We ran r²SCAN+U on Gd2CuTiO6 in P2_1/c, #14 and found that its theoretical smallest direct band-gap energy E_g,dir is 1.90 eV.

When DyCuSi in P63/mmc is calculated with phonons alone in r²SCAN, at 300 K, the electron MFP at 300 K from r²SCAN is 9.1 nm.

When PbTe2 in Pa-3, #205 (temperature: 300) is calculated with HSE06, the lattice thermal conductivity along the most conductive direction at 300 K from the Boltzmann transport equation with HSE06 is 0.46 W/m-K, the isotropic average of κ_l at 300 K in the absence of isotopic disorder (HSE06 Boltzmann transport calculation) is 0.46 W/m-K, the four-phonon scattering fraction for heat-carrying phonons at 300 K (BTE, HSE06) is 14.2 %, the mean free path above which phonons carry half of the heat at 300 K (Boltzmann transport, HSE06) is 2.7 nm, the a-axis lattice thermal conductivity at 300 K (BTE, HSE06) is 0.46 W/m-K and the κ_L along b at 300 K (BTE, HSE06) is 0.46 W/m-K.

We ran r²SCAN+rVV10 on Lu2PtC in R-3m, #166 and found that its V/N is 18 Å³/atom.

When Ag2ZnGeSe4 in I-4, #82 (temperature: 600, bands: hse06, carriers: electrons, doping: 19) is calculated with perturbation theory (r²SCAN), the AMSET input high-frequency relative permittivity is 8.4.

We ran r2SCAN on CaF2 in P4_2/mnm, #136 and found that its mass density is 2.73 g cm⁻³ and its atomization energy per atom is 5.44 eV per atom. Experiment gives CaF2 (Fm-3m) a cohesive energy of 1548 kJ/mol. Experiment gives CaF2 (cubic, Fm-3m) a density of 3.18 g/cm³ (293 K).

When B2AsP in Pmn2_1, #31 is calculated with full matrix elements in PBEsol, on HSE06's bands, the electron mobility μ_e (full matrix elements) is 1700 cm²/(V s).

We ran r²SCAN+rVV10 on KI in Pm-3m, #221 and found that its magnetic moment per atom is 0.0 μB/atom.

When Dy3BeZrS7 in P6_3, #173 is calculated with r²SCAN+rVV10, the mass density is 5.46 g cm⁻³, the energy above the convex hull of competing phases is 104 meV per atom and the DOS at the Fermi level is 0.25 per eV per atom.

When ordered Mg0.5Cd0.5Te2 in R-3, #148 is calculated with r²SCAN+rVV10, the mass density is 5.95 g cm⁻³, the energy above the convex hull of competing phases is 22 meV per atom and the atomization energy per atom is 2.68 eV per atom.

When LiZnGaSi3AsSe in R-3m is calculated with r2SCAN, the B_0 is 69 GPa.

When KBaBiHgO6 in I-4m2, #119 is calculated with r2SCAN, the V/N is 15 Å³/atom.

We ran r²SCAN+rVV10 on Mg2CdZnTe4 in Cm and found that its mass density is 4.74 g cm⁻³, its energy above the convex hull of competing phases is 12 meV per atom and its atomization energy per atom is 2.85 eV per atom.

When CaPb4Se5 in I4/m, #87 (temperature: 300) is calculated with Boltzmann equation in r²SCAN+rVV10, the directionally averaged lattice thermal conductivity κ_L at 300 K from the r2SCAN phonon BTE is 1.49 W/m-K, the worst-direction phonon thermal conductivity k_ph at 300 K (Boltzmann transport, r2SCAN) is 1.43 W/m-K, the ratio of κ_L in the most conductive direction to that in the least conductive at 300 K (Boltzmann transport, r²SCAN) is 1.12, the average relative linewidth ⟨Γ/ω⟩ at 300 K from the r2SCAN phonon Boltzmann equation is 6.00 % and the fractional contribution of intermode tunnelling to κ_ph at T = 300 K from the phonon Boltzmann equation in r2SCAN is 16.62 %.

When Ti3Nb2C3N2 in R-3m, #166 (pair: C N) is calculated with PET-MAD scaled to r²SCAN, in a cluster expansion on structures that the potential relaxed and DFT didn't (remark: or higher, for two elements that lie mostly apart), the DFT-scaled temperature for complete loss of chemical long-range order from an MLIP cluster expansion (CE) is 4000 K.

When Ti3AlC2 MAX phase is calculated with r2SCAN, the modulus of rigidity (G) is 139 GPa and the elastic modulus (E) is 326 GPa. As measured, it has a shear modulus of 124 GPa and a Young's modulus of 260 GPa (polycrystal, nanoindentation).